Simulation summary

1. HfTaIr6 [Fm-3m]: r²SCAN electronic density of states near the Fermi level (within about 0.4 eV) 0.498 states/eV per atom, arithmetic mean of the Voigt and Reuss shear moduli 199.9 GPa, isotropic Young's modulus in the Voigt–Reuss–Hill (VRH) scheme 498.5 GPa, enthalpy of mixing ΔH_mix from the Pm-3m end members TaIr3 and HfIr3 -12.80 meV/atom, ν_VRH 0.247, polycrystalline longitudinal sound velocity 5.346 km s⁻¹
2. RhAuCu2 [P4/mmm], (110) surface, 3.9 Å film: DFT-LDA electronic density of states near the Fermi level (within about 0.2 eV) 1.362 states/eV per atom
3. chalcopyrite MgSiP2: HSE unit-cell edge length a 5.711 Å, unit-cell parameter c 10.16 Å [measured: a = 5.72, c = 10.12 Å (chalcopyrite, 298 K)]
4. Li4Tl2ICl5 [I-42m]: HSE (remark: doubtful) hole effective mass (harmonic mean over directions) 1.889 m0
5. Ta2Ir2AlSb [I-42d], (110)-oriented surface, 10.7 Å thick film: HSEsol (remark: doubtful: it includes the strain energy of another functional's geometry) surface formation energy 2.62 J m-2
6. SrTeF6 [C2/m]: DD-r2SCANH computed band gap Eg 8.36 eV
7. CaRhGeSi2 [I4mm], (100) surface, 8.3 Å film: r²SCAN average nearest-neighbor distance 2.501 Å, film thickness measured between the outermost atomic centers 6.461 Å, minimum distance between any two atoms 2.285 Å
8. TlCoB2O6 [R-3], Rh substituting for Co, 1 in 4: r²SCAN ΔE_sub 0.88 eV
9. NiAlGe [F-43m], (110)-oriented surface, 3.9 Å thick film: HSEsol computed band gap Eg 0.00 eV
10. D03 Fe3Si, Co_Si, 1 out of 8: r2SCAN+rVV10 electronic density of states near the Fermi level (within about 0.4 eV) 0.724 states/eV per atom, spin polarization ratio near the Fermi energy -42.13 %, total magnetic moment per cell 55.48 μ_B, highest spin moment of any atom 2.643 μ_B
11. Au2AgZn [P4/mmm], (110) surface, 8.3 Å film: r2SCAN+SOC (remark: doubtful) electronic density of states near the Fermi level (within about 0.2 eV) 0.288 states/eV per atom
12. Ta6MnAl6 [R-3m], vanadium replacing Ta (14-fold site), 1 out of 24: GGA-PBEsol (remark: not the ground state) electronic density of states near the Fermi level (within about 0.4 eV) 0.679 states/eV per atom, spin polarization ratio near the Fermi energy -6.59 %, total magnetic moment per cell 8.082 μ_B, highest spin moment of any atom 1.790 μ_B
13. CaMgGe [P31m], neutral Ge vacancy (next to 3 Ca and 6 Mg), 27-atom cell: DFT-LDA highest spin moment of any atom 0.000 μ_B
14. Ir4Ni [C2/m], Mn substituting for Ir, 1 in 24: r²SCAN electronic density of states near the Fermi level (within about 0.4 eV) 1.007 states/eV per atom, spin polarization ratio near the Fermi energy -8.34 %, total magnetic moment per cell 9.83 μ_B, highest spin moment of any atom 3.557 μ_B
15. α-CuInSe2, S_Se, 1 out of 16: r²SCAN unit-cell edge length a 5.790 Å, unit-cell parameter c 11.62 Å, doped-site bond distance d_avg, averaged over the 4 nearest neighbours 2.404 Å, lattice volume change on a per-atom basis -0.902 %
16. PdNi2 [P-3m1], (10-10)-oriented surface, 9.0 Å thick film: r²SCAN electronic density of states near the Fermi level (within about 0.2 eV) 0.913 states/eV per atom, spin polarization ratio near the Fermi energy -64.06 %, highest spin moment of any atom 1.124 μ_B
17. Sc4CoCu3 [P4/mmm], (110)-oriented surface, 11.2 Å thick film: HISS net magnetic moment μ 0.04 μB/atom
18. TaMoN [P4/nmm]: rev-vdW-DF2 electronic density of states near the Fermi level (within about 0.4 eV) 0.281 states/eV per atom
19. ZrAg5 [P4/mmm], Cd_Ag (site 3 of 3), 1 out of 20: AM05 (remark: doubtful: it includes the strain energy of another functional's geometry) ΔE_sub -0.17 eV
20. Ca2Mg3Zn [P63/mmc]: r2SCAN+D4 electronic density of states near the Fermi level (within about 0.4 eV) 0.538 states/eV per atom
21. Hf2TiSiC4 [P3m1], (11-20) surface, 5.1 Å film: GGA-PBEsol computed band gap Eg 0.49 eV
22. InAl3As2Sb2 [Cmm2], Cd_Al (site 1 of 2), 1 out of 12: r²SCAN computed widest band gap in the vicinity of the Fermi level 0.814 eV, computed energy of the lowest unoccupied state relative to the highest occupied state 0.000 eV
23. KBiSe2 [R3m]: GW (G₀W₀@r2SCAN) computed band gap Eg 1.69 eV [measured: KBiSe2 (R-3m): band gap 1.09 eV (powder, diffuse reflectance)]
24. Mg4GaSn [P4/mmm], (101)-oriented surface, 15.2 Å thick film: HISS computed band gap Eg 0.00 eV
25. Ba2V3O9 [P21], Mo substituting for V (site 2 of 3), 1 in 6: r2SCAN+D3(BJ)-ATM total magnetic moment per cell 3 μ_B, highest spin moment of any atom 1.222 μ_B
26. Sc2Pd2Ge [C2/c]: r²SCAN unit-cell edge length a 9.147 Å, cell length b 5.828 Å, unit-cell parameter c 7.056 Å
27. PtSe2 [R-3m]: HSE computed direct band gap 1.096 eV
28. BaCuN [P42/mmc], Zn substituting for Cu, 1 in 8: GGA-PBEsol electronic density of states near the Fermi level (within about 0.4 eV) 0.269 states/eV per atom
29. FeCo2Pt5Ni2 [P2/m], (110) surface, 9.2 Å film: r²SCAN surface formation energy 2.18 J m-2
30. ZnSiO3 [Pnc2], (010)-oriented surface, 10.8 Å thick film: HSE ionization energy 7.79 eV
31. Sc8As3Te4S [R-3m], neutral V_As, 32 atoms per supercell, pure elements as reference: HSE (remark: doubtful: it includes the strain energy of another functional's geometry) formation enthalpy 4.31 eV
32. La2AsTe [R-3m]: HSE12 computed band gap Eg 0.00 eV